DFT results

formula; space group; system; method; remark; result; lab value
Pd2CoCuO4; P2/m; -; hybrid DFT (HSE06); -; net spin moment 0.25 μB/atom; -
calcium lanthanum platinum silicide (CaLa3Pt2Si2); Pm; -; DFT (r2SCAN); -; bulk modulus B0 72 GPa; -
strontium copper bismuth sulfide (SrCuBiS3); P21/m; (010) surface, t_film = 7.9 Å; DFT (PBEsol); -; γ_surf 0.58 J/m²; -
Pd6ZnIn5; C2/m; Co substituting for Pd (next to 7 In, 6 Pd and 1 Zn), 1 in 12; HISS; -; "DOS within ~0.4 eV of EF 0.237 states/eV per atom; spin polarization P close to the Fermi level -0.96 %; largest local magnetic moment (spin contribution) 1.956 μ_B"; -
Co3Ga2Al2; R-3m; (10-11) surface, 10.2 Å film; SevenNet-0 (machine-learned potential); -; γ_surf 1.73 J/m²; -
Hg2B23P10As10Sb5; P1; pair in the middle configuration; r2SCAN+D3(BJ); doubtful: the cell isn't fully relaxed; defect–defect interaction energy (negative if attractive) -0.796 eV; -
CdZn3S2Te2; P-4m2; Cl_{S} defect, 1 in every 8 substituted; hybrid DFT (HSE06); -; "theoretical largest energy gap near the Fermi level 1.601 eV; theoretical electronic gap between occupied and empty levels 0.000 eV"; -
zirconium platinum silicide (ZrPtSi); P31m; Sn_{Si} defect (next to 3 Pt and 6 Zr), 1 in every 9 substituted; DFT (PBEsol); -; energy of substitution 1.64 eV; -
tetragonal SrTiO3; I4/mcm; Ba_{Sr} defect, 1 in every 8 substituted; DD-r2SCANH; -; "theoretical largest energy gap near the Fermi level 3.802 eV; theoretical electronic gap between occupied and empty levels 3.802 eV"; undoped SrTiO3 (perovskite, I4/mcm): band gap 3.22 eV (single crystal, 8 K, photoluminescence)
HfZr4Se7Te3; P3m1; neutral Zr vacancy (site 4 of 4), 45-atom cell; r2SCAN+D3(BJ); -; DOS within ~0.4 eV of EF 0.329 states/eV per atom; -
niobium tungsten palladium silicide (NbWPd2Si2); P21/m; (010) surface, t_film = 3.7 Å; DFT (PBEsol); -; work function 4.71 eV; -
ordered Sr0.5Ca0.5Ag(110) surface; P4/mmm; t_film = 5.3 Å; DFT (PBEsol); -; γ_surf 0.58 J/m²; -